Calculated properties

Within vdW-DF, NbWTe₄ (space group #187) is found to have an elastic constant C33 of 32.98 GPa and an elastic constant C44 of 10.42 GPa.
Within GFN1-xTB (tight binding), ZrMoS₄ (space group #187) (remark: doubtful: it relaxed to a cell whose proportions differ from the given one's by over 8%) is found to have an elastic constant C33 of 75.83 GPa and an elastic constant C44 of 7.35 GPa.
Within r²SCAN, Mg4S3Te (space group P3m1) is found to have an elastic constant C33 of 88.51 GPa, an elastic constant C44 of 15.37 GPa, a Poisson's ratio (Hill average) of 0.342, a longitudinal speed of sound in a polycrystal of 5.399 km/s, a transverse speed of sound in a polycrystal of 2.649 km/s and an elastic Debye temperature of 302.7 K.
Within GGA-PBE, Sc3In2N5 (space group R-3m) is found to have an elastic constant C33 of 354.5 GPa, an elastic constant C44 of 84.90 GPa, a Poisson's ratio (Hill average) of 0.253, a longitudinal speed of sound in a polycrystal of 7.414 km/s, a transverse speed of sound in a polycrystal of 4.264 km/s and an elastic Debye temperature of 614.2 K.
TiO2 (space group P3221) was studied in GGA-PBEsol, where its elastic constant C33 equals 64.59 GPa, its elastic constant C44 equals 7.98 GPa, its Poisson's ratio (Hill average) equals 0.362, its longitudinal speed of sound in a polycrystal equals 5.178 km/s, its transverse speed of sound in a polycrystal equals 2.406 km/s and its elastic Debye temperature equals 299.1 K. Experimentally, TiO2 (rutile, P42/mnm) has a Poisson's ratio of 0.28, a longitudinal speed of sound of 9400 m/s, or 9.4 km/s (average value), a transverse speed of sound of 5.04 km/s and a Debye temperature of 760 K.
Within DFT-LDA, BiI₃ (space group #162) is found to have an elastic constant C33 of 18.67 GPa, an elastic constant C44 of 4.81 GPa and a Poisson's ratio (Hill average) of 0.279.
wurtzite AlSb (on the lattice of GaSb) was studied in GGA-PBEsol, where its elastic constant C33 equals 116.2 GPa, its elastic constant C44 equals 22.90 GPa, its Poisson's ratio (Hill average) equals 0.289, its longitudinal speed of sound in a polycrystal equals 4.763 km/s, its transverse speed of sound in a polycrystal equals 2.592 km/s and its elastic Debye temperature equals 280.0 K. As measured, unstrained AlSb (F-43m) has a longitudinal speed of sound of 4.85 km/s (298 K) and a transverse speed of sound of 2.84 km/s. As measured, unstrained AlSb (sphalerite, F-43m) has a Debye temperature of 295 K (300 K). As measured, unstrained AlSb (zincblende, F-43m) has a Poisson's ratio of 0.33.
Within GGA-PBEsol, InNbO₄ (space group #119) is found to have an elastic constant C33 of 177.2 GPa, an elastic constant C44 of 21.70 GPa, a Poisson's ratio (Hill average) of 0.397, a longitudinal speed of sound in a polycrystal of 6.393 km/s, a transverse speed of sound in a polycrystal of 2.643 km/s and an elastic Debye temperature of 370.2 K.
Within GGA-PBEsol, GaAl2P3 (space group P3m1) is found to have an elastic constant C33 of 169.2 GPa and an elastic constant C44 of 42.24 GPa.
ordered In₀.₅Al₀.₅Sb (space group #160) (on the lattice of GaAlSb2) was studied in DFT-LDA, where its elastic constant C33 equals 124.9 GPa, its elastic constant C44 equals 22.90 GPa, its Poisson's ratio (Hill average) equals 0.346, its longitudinal speed of sound in a polycrystal equals 4.446 km/s, its transverse speed of sound in a polycrystal equals 2.155 km/s and its elastic Debye temperature equals 237.2 K.
Within RPBE, Pb₂CdS₃ (space group #164) is found to have an elastic constant C33 of 84.26 GPa, an elastic constant C44 of 28.33 GPa, a Poisson's ratio (Hill average) of 0.311, a longitudinal speed of sound in a polycrystal of 3.585 km/s, a transverse speed of sound in a polycrystal of 1.878 km/s and an elastic Debye temperature of 211.0 K.
Within GGA-PBEsol, BaAg₂S₂ (space group #164) is found to have an elastic constant C33 of 105.0 GPa, an elastic constant C44 of 9.25 GPa, a Poisson's ratio (Hill average) of 0.366, a longitudinal speed of sound in a polycrystal of 3.795 km/s, a transverse speed of sound in a polycrystal of 1.747 km/s and an elastic Debye temperature of 206.1 K.
Within revPBE+D3(BJ), trigonal Se (space group P3221) is found to have an elastic constant C33 of 109.9 GPa, an elastic constant C44 of 48.24 GPa, a Poisson's ratio (Hill average) of 0.213, a longitudinal speed of sound in a polycrystal of 3.462 km/s, a transverse speed of sound in a polycrystal of 2.092 km/s and an elastic Debye temperature of 241.1 K. When it is measured, the C33 is 83.6 GPa (at room temperature, on a single crystal), the C44 is 18.3 GPa (at room temperature, on a single crystal), the Poisson's ratio is 0.27 (trigonal, isotropic value calculated from elastic data), the longitudinal speed of sound is 3350 m/s (293 K) and the Debye temperature is 152 K (in the low-temperature limit). When Se (amorphous) is measured, the transverse speed of sound is 0.96 km/s (290 K).
ordered Hg₀.₅Zn₀.₅S₀.₇₅Se₀.₂₅ (space group #156) was studied in r²SCAN, where its elastic constant C33 equals 125.0 GPa, its elastic constant C44 equals 18.41 GPa, its Poisson's ratio (Hill average) equals 0.346, its longitudinal speed of sound in a polycrystal equals 3.804 km/s, its transverse speed of sound in a polycrystal equals 1.846 km/s and its elastic Debye temperature equals 216.0 K.
Within GGA-PBE, InRuSn4 (space group I4/mcm) is found to have an elastic constant C33 of 107.6 GPa and an elastic constant C44 of 10.86 GPa.
Within GGA-PBE, LaYGa2O6 (space group P4/mmm) is found to have an elastic constant C33 of 312.4 GPa and an elastic constant C44 of 94.32 GPa.
Within DFT-LDA, wurtzite GaP (space group #186) is found to have an elastic constant C33 of 201.0 GPa and an elastic constant C44 of 45.31 GPa.
beta-InSe (space group P63/mmc) was studied in PBE+D4+SOC, where its elastic constant C33 equals 39.06 GPa, its elastic constant C44 equals 8.97 GPa and its Poisson's ratio (Hill average) equals 0.278.
Within r²SCAN+rVV10, rhombohedral BN is found to have an elastic constant C33 of 37.93 GPa, an elastic constant C44 of 6.70 GPa and a Poisson's ratio (Hill average) of 0.217. When BN (F-43m) is measured, the Poisson's ratio is 0.12 (single crystal, dense-aggregate value from single-crystal elastic constants).
Within GGA-PBE, hexagonal WO₃ (space group #191) is found to have an elastic constant C33 of 568.7 GPa, an elastic constant C44 of 61.28 GPa, a Poisson's ratio (Hill average) of 0.233, a longitudinal speed of sound in a polycrystal of 7.218 km/s, a transverse speed of sound in a polycrystal of 4.258 km/s and an elastic Debye temperature of 568.5 K. Measurements on WO3 (phase not stated) find a Debye temperature of 380 K (1 to 55 K, calorimetric, heat capacity).
Within GFN1-xTB (tight binding), Cu₃IBr₂ (space group #164) is found to have an elastic constant C33 of 94.86 GPa and an elastic constant C44 of 23.18 GPa.
Within PBE+D3(BJ), ordered CdSe₀.₅Te₀.₅ (space group #160) is found to have an elastic constant C33 of 71.67 GPa and an elastic constant C44 of 11.48 GPa.
ordered Ga₀.₅Al₀.₅As₀.₅P₁.₅ (space group #156) was studied in GGA-PBEsol, where its elastic constant C33 equals 109.6 GPa and its elastic constant C44 equals 43.63 GPa.
YSc₂InN₄ (space group #139) was studied in GGA-PBE, where its elastic constant C33 equals 303.9 GPa, its elastic constant C44 equals 122.9 GPa, its Poisson's ratio (Hill average) equals 0.233, its longitudinal speed of sound in a polycrystal equals 7.582 km/s, its transverse speed of sound in a polycrystal equals 4.472 km/s and its elastic Debye temperature equals 630.7 K.